DFT results

crystal & symmetry & functional & cell volume per atom [Å^3/atom] & expt. \\
\hline
orthorhombic Sr$_{2}$Pd$_{3}$P$_{3}$ & Immm, no. 71 & DFT-r2SCAN & 19 & Sr2Pd3P3 (Pmmm): volume 18.92 Å³/atom (diffraction) \\
Nb6RhPt5 & Immm & DFT-r2SCAN & 16 & - \\
monoclinic K$_{6}$Ti$_{2}$OS$_{6}$ & P2$_{1}$/c, no. 14 & r2SCAN+rVV10 & 28 & volume 28.64 Å³/atom (diffraction) \\
tetragonal RbTlCaI$_{4}$ & I4mm, no. 107 & r2SCAN+rVV10 & 46 & - \\
tetragonal VW$_{2}$Ru$_{5}$B$_{2}$ & P4/mbm, no. 127 & DFT-r2SCAN & 12 & - \\
tetragonal Ni$_{5}$B$_{2}$P & I4/mcm, no. 140 & DFT-r2SCAN & 9 & - \\
monoclinic KHS$_{3}$ & P2$_{1}$, no. 4 & DFT-r2SCAN & 23 & - \\
orthorhombic Ag$_{6}$Zn$_{5}$Al & Cmmm, no. 65 & DFT-r2SCAN & 16 & - \\
tetragonal NiRuAl$_{2}$ & P4/mmm, no. 123 & DFT-r2SCAN & 13 & - \\
triclinic C$_{16}$H$_{20}$N$_{10}$O$_{8}$Zn & P$\bar{1}$, no. 2 & r2SCAN+rVV10 & 10 & - \\
tetragonal HfFeAl$_{5}$ & P4/mmm, no. 123 & DFT-r2SCAN & 16 & - \\
cubic Fr$_{3}$FeF$_{6}$ & Fm$\bar{3}$m, no. 225 & r2SCAN+U & 22 & - \\
monoclinic RbPbMoO$_{5}$ & C2/c, no. 15 & DFT-r2SCAN & 19 & - \\
Ba3Pt4Ge4 & Immm & DFT-r2SCAN & 24 & - \\
hexagonal Bi$_{2}$Ta$_{6}$O$_{19}$ & P6$_{3}$/mcm, no. 193 & DFT-r2SCAN & 13 & - \\
orthorhombic Ag$_{2}$Al$_{3}$ & Immm, no. 71 & DFT-r2SCAN & 16 & - \\
monoclinic Sr$_{2}$RhPuO$_{6}$ & P2$_{1}$/c, no. 14 & r2SCAN+U & 14 & - \\
monoclinic Al$_{2}$Te$_{4}$O$_{11}$ & P2$_{1}$/c, no. 14 & DFT-r2SCAN & 14 & - \\
orthorhombic LaYRh$_{6}$B$_{4}$ & Pmmm, no. 47 & DFT-r2SCAN & 13 & - \\
CrUSe4 & P2/m & r2SCAN+rVV10 & 26 & - \\
orthorhombic KIn$_{2}$Sn$_{2}$Cl$_{7}$ & Imm2, no. 44 & r2SCAN+rVV10 & 32 & - \\
orthorhombic Ca$_{2}$Pt$_{4}$Ge$_{3}$ & Cmce, no. 64 & DFT-r2SCAN & 18 & - \\
orthorhombic Ba$_{2}$Pt$_{3}$Zn$_{5}$ & Ibam, no. 72 & DFT-r2SCAN & 21 & - \\
tetragonal TiPd$_{6}$Al & P4/mmm, no. 123 & DFT-r2SCAN & 15 & - \\